Calculated properties

1. Cs2NaLi3As2 [Pm], K substitutional on Na (K_Na), 1 in 4: HSE06 calculated max. energy gap near EF 1.109 eV, calculated energy of the lowest unoccupied state relative to the highest occupied state 1.109 eV
2. TlSnCl3 [R-3]: HSE06 calculated max. energy gap near EF 4.086 eV, calculated energy of the lowest unoccupied state relative to the highest occupied state 4.086 eV
3. LaLuO3 [P63/mmc], neutral vacant Lu site (Va_Lu), 30-atom cell: HSE06 calculated max. energy gap near EF 2.738 eV, total spin moment ms of the cell 3 μB, maximum atom-resolved spin moment 0.701 μB; vs expt.: LaLuO3 (Pnma): optical gap 5.6 eV (at an unstated temperature, on a single crystal)
4. InGa2AlSb4 [Amm2], neutral Al-on-Ga antisite, 32-atom cell: HSE06 calculated max. energy gap near EF 0.794 eV, calculated energy of the lowest unoccupied state relative to the highest occupied state 0.794 eV
5. InGaAl3P5 [Cm], neutral In self-interstitial (In_i), 30-atom cell: r²SCAN+rVV10 calculated max. energy gap near EF 0.288 eV, calculated energy of the lowest unoccupied state relative to the highest occupied state 0.000 eV
6. beta-BiTaO4, Si substitutional on O (Si_O) (site 8 of 8), 1 in 16: HSE06 calculated max. energy gap near EF 1.627 eV, calculated energy of the lowest unoccupied state relative to the highest occupied state 1.627 eV; vs expt.: undoped BiTaO4 (P-1): band gap 3.06 eV (powder, UV-vis diffuse reflectance)
7. La3SeO3 [R-3], neutral La self-interstitial (La_i), 28-atom cell: r²SCAN+D4 (remark: doubtful: the moment doesn't fit the electron count, so bands are partly filled on this k-mesh) calculated max. energy gap near EF 2.009 eV, calculated energy of the lowest unoccupied state relative to the highest occupied state 0.000 eV
8. Na2NiFeF7 weberite: r²SCAN+rVV10 (remark: not the ground state) calculated max. energy gap near EF 1.103 eV, calculated energy of the lowest unoccupied state relative to the highest occupied state 1.103 eV